First-principles data

Crystal	Space group	Functional	Remark	Result	lab value
B1 Sn3 Zr5	No. 193	r²SCAN	-	nearest neighbours (Zr–B) 2.44 Å; nearest neighbours (Zr–Zr) 2.91 Å; nearest neighbours (Zr–Sn) 2.96 Å	-
Ti2Se	C2/m	r²SCAN	-	mean Bader basin volume (Ti) 14.2 Å³; mean Bader basin volume (Se) 26.6 Å³	-
ScMgIn	P63/mmc	r²SCAN	-	electrons per atom (filled shells, Sc 3d) 1.9; band centre from the Fermi level (filled shells, Sc 3d) -1.17 eV; electrons per atom (filled shells, In 5s) 1.4; band centre from the Fermi level (filled shells, In 5s) -5.82 eV; electrons per atom (filled shells, In 5p) 3.3; band centre from the Fermi level (filled shells, In 5p) -2.00 eV	-
Ba2 Bi1 O6 V1	No. 36	r²SCAN	-	mean Bader basin volume (Ba) 25.4 Å³; mean Bader basin volume (Bi) 23.6 Å³; mean Bader basin volume (V) 7.8 Å³; mean Bader basin volume (O) 17.7 Å³	-
O9 V4	No. 65	r2SCAN+U	-	volume 12.5 Å³ per atom	O9 V4 (Pnma): volume = 11.76 Å³/atom (diffraction)
FePd4CuGa2	P4/mmm	r²SCAN	-	energy of formation -0.43 eV per atom	-
CuV2Te4	Fd-3m	r2SCAN+rVV10	-	volume 24.9 Å³ per atom	-
In2 Sn2 Te5	No. 12	r2SCAN+rVV10 shifted to the HSE06 gap	-	refractive index at long wavelengths 4.53; electronic permittivity 20.5; refractive index at 589 nm 3.62; birefringence at long wavelengths 1.361; birefringence at 589 nm 0.443; onset of direct absorption at 1 per μm 0.44 eV	-
C11H13NO4	P-1	r2SCAN+rVV10	-	hole mass (at 8° from [101]) 2.6 m_e; hole mass (at 24° from a) 5.8 m_e; hole mass (at 9° from the normal to the ac plane) 23 m_e	-
Dy2 Fe12 P7	No. 6	r²SCAN	-	mean Bader basin volume (Dy) 14.5 Å³; mean Bader basin volume (Fe) 10.8 Å³; mean Bader basin volume (P) 16.0 Å³	-
F4 Po1	No. 141	r²SCAN	-	nearest neighbours (Po–F) 2.21 Å	-
La3Ag4In2	C2/m	r²SCAN	-	states at the Fermi level per eV per atom of its element (La 5d) 1.02; states at the Fermi level per eV per atom of its element (La 4f) 0.14; states at the Fermi level per eV per atom of its element (Ag 4d) 0.065; states at the Fermi level per eV per atom of its element (In 5s) 0.042; states at the Fermi level per eV per atom of its element (In 5p) 1.08	-
Hg1 Mg1 Se2	No. 156	r2SCAN+rVV10	-	hole mass (in the ab plane) 0.65 m_e; hole mass (along c) 3.5 m_e	-
Al3 Ca3 Rh1 Si2	No. 189	r²SCAN	metallic, and in good metals electrons carry most of the heat	bulk over shear modulus 1.67; longitudinal sound speed 6.41 km/s; transverse sound speed 3.70 km/s; mean sound speed 4.11 km/s; Debye temperature 452 K; minimum lattice thermal conductivity 1.0 W/(m K)	-
C10H10N2S6	No. 2	r2SCAN+rVV10	-	energy above hull 194 meV/atom; cohesive energy 4.58 eV/atom; density 1.72 g/cm³	-
Al3 Au3 Sr1	No. 11	r²SCAN	-	energy of formation -0.56 eV per atom	-
Mn1 P1 Se4	No. 12	r2SCAN+rVV10	-	log moment slope with log volume 0.34; hydrostatic bulk modulus 30.0 GPa	-
C16H17NO2S	No. 4	r2SCAN+rVV10	-	elastic constant (C44) 4.6 GPa; elastic constant (C55) 4.1 GPa; elastic constant (C66) 4.3 GPa; elastic constant (C15) -0.8 GPa; elastic constant (C25) -0.1 GPa; elastic constant (C35) 2.4 GPa	-
Nd1 Pt1	No. 63	r²SCAN	-	reflectance (450 nm) 51 %; reflectance (550 nm) 46 %; reflectance (633 nm) 41 %; reflectance (650 nm) 40 %	-
Ca2 Ge2 Pd5 Sn1	No. 127	r²SCAN	-	plasma frequency 3.86 eV; rms Fermi velocity 4.92 ×10⁵ m/s; resistivity times mean free path 18.4 ×10⁻¹⁶ Ω m²; lowest plasma frequency 3.13 eV; highest plasma frequency 5.01 eV; resistivity times mean free path along best axis 12.4 ×10⁻¹⁶ Ω m²	-
Ba1 La3 Ru1	No. 38	r²SCAN	-	plasma frequency 1.89 eV; rms Fermi velocity 2.60 ×10⁵ m/s; resistivity times mean free path 39.5 ×10⁻¹⁶ Ω m²; lowest plasma frequency 1.76 eV; highest plasma frequency 2.06 eV; resistivity times mean free path along best axis 33.3 ×10⁻¹⁶ Ω m²	-
Al1 Ir1 Ru1 V1	No. 216	r²SCAN	-	reflectance (450 nm) 55 %; reflectance (550 nm) 57 %; reflectance (633 nm) 57 %; reflectance (650 nm) 57 %	-
Pt1 V2	No. 69	r²SCAN	-	net moment 0.00 μB per atom	-
CaAu8In2	C2/m	r²SCAN	-	mean Bader charge (Ca) 1.41 e; mean Bader charge (Au) -0.39 e; mean Bader charge (In) 0.84 e	-
K2 Pa1 S4 Sc1	No. 10	r²SCAN	-	sizes of spin moments (with spin-orbit coupling, Sc) 0.21 μB; sizes of spin moments (with spin-orbit coupling, Pa) 0.98 μB	-
Sc2AgAl	Fm-3m	r²SCAN	-	interband ε2 (0.5 eV) 56; interband ε2 (0.75 eV) 15; interband ε2 (1 eV) 16; interband ε2 (1.25 eV) 18; interband ε2 (1.5 eV) 19; interband ε2 (2 eV) 15	-
Na1 O2 Y1	No. 15	GW (G0W0@r2SCAN)	-	calculated least direct gap 6.82 eV; quasiparticle weight at valence top 0.77; quasiparticle weight at conduction bottom 0.85; calculated band gap with spin-orbit coupling 6.80 eV; calculated least direct gap with spin-orbit coupling 6.80 eV	-
Au2 Mg1 Sr8	No. 12	r²SCAN	-	energy of formation -0.28 eV per atom	-
Mg1 P2 Pd4	No. 65	r²SCAN	-	plasma frequency 3.79 eV; rms Fermi velocity 4.98 ×10⁵ m/s; resistivity times mean free path 19.4 ×10⁻¹⁶ Ω m²; lowest plasma frequency 3.37 eV; highest plasma frequency 4.12 eV; resistivity times mean free path along best axis 15.7 ×10⁻¹⁶ Ω m²	-
O4 Sc1 Ta1	No. 30	r²SCAN	-	elastic constant (C11) 307 GPa; elastic constant (C12) 156 GPa; elastic constant (C13) 97.9 GPa; elastic constant (C22) 286 GPa; elastic constant (C23) 158 GPa; elastic constant (C33) 269 GPa	-
Al2 In1 Pd3 Y3	No. 38	r²SCAN	-	plasma frequency 4.24 eV; rms Fermi velocity 4.68 ×10⁵ m/s; resistivity times mean free path 13.9 ×10⁻¹⁶ Ω m²; lowest plasma frequency 3.47 eV; highest plasma frequency 5.34 eV; resistivity times mean free path along best axis 9.09 ×10⁻¹⁶ Ω m²	-
Ce1 Cs2 Li2 Se4	No. 12	r2SCAN+rVV10	-	band centre from the valence band top (filled shells, Se 4p) -1.25 eV	-